MACE-MPA-0 (machine-learned potential) run on BaCaMnCoO5 (I4/mmm), +2% uniaxial strain along [001] finished: volume = 13.3 Å³ per atom
r2SCAN+D3(BJ) run on W3ZrS6Te2 (Imm2) finished: volume = 20.9 Å³ per atom
r2SCAN run on CaLaIn4 (F-43m) finished: volume = 27.1 Å³ per atom
HSE06+D3 run on CO2 (R-3c), 2 GPa finished: volume = 12.9 Å³ per atom [measured: CO2 (Pa-3) at ambient pressure: volume = 14.82 Å³/atom (150 K, diffraction)]
MACE-MPA-0 (machine-learned potential) run on Ti5Cr (Cmmm) finished: volume = 16.0 Å³ per atom
LDA run on Hf3Ta3GeSi2 (P-62m) finished: volume = 17.0 Å³ per atom
PET-OMAD-S (machine-learned potential) run on Cu2B2S3Se (C2), C2 order with 42% unlike pairs finished: volume = 14.4 Å³ per atom
PET-MAD-S 1.6 (machine-learned potential) run on Zr6N6TeS2 (P-31m) finished: volume = 15.4 Å³ per atom
r2SCAN run on Mg5Zr4 (I4/mmm), -2% biaxial strain in the (110) plane finished: volume = 22.3 Å³ per atom
Tersoff (force field) run on CSi5 (R32), +1% biaxial strain in the (0001) plane finished: volume = 16.1 Å³ per atom
SevenNet-0 (machine-learned potential) run on UAl3 (Pm-3m), +2.25% strain applied along the [001] axis (remark: not the ground state) finished: volume = 19.5 Å³ per atom [measured: unstrained UAl3 (Pm-3m): volume = 19.23 Å³/atom (diffraction)]
PBEsol run on NaBaHfNbO6 (F-43m) finished: volume = 13.3 Å³ per atom
HSE06 run on beta-WB (Cmcm), -0.8% strain applied along the [010] axis finished: volume = 10.2 Å³ per atom [measured: unstrained WB (I41/amd): volume = 10.27 Å³/atom (diffraction)]
r2SCAN run on CuAlSSe (P1), P1 ordering, 58% unlike pairs finished: volume = 19.9 Å³ per atom
PBEsol run on Sr2MgRhO6 (R-3) finished: volume = 12.0 Å³ per atom
PBEsol run on Fr2AgCl6 (Fm-3m) finished: volume = 29.7 Å³ per atom
PET-OMat-S (machine-learned potential) run on RhPd5 (Cmmm) finished: volume = 15.1 Å³ per atom
r2SCAN run on CuCd2ScTe4 (C2) finished: volume = 32.8 Å³ per atom
rev-vdW-DF2 run on Bi6Se4S2Te3 (C2/m) finished: volume = 30.3 Å³ per atom
r2SCAN+D3(BJ) run on C7H5IO2 (P21) finished: volume = 11.7 Å³ per atom [measured: volume = 11.98 Å³/atom (153 K, diffraction)]
PBEsol run on AgCu2O4 (Imma), ε_biax = -1.5% in the (010) plane finished: volume = 12.3 Å³ per atom
HSE06 run on TlPbBr3 (R-3c) finished: volume = 39.0 Å³ per atom
PBEsol run on Hf2CN (C2/m), 4.5 GPa finished: volume = 11.6 Å³ per atom
PBEsol run on La6SbBi5 (C2/m) finished: volume = 34.9 Å³ per atom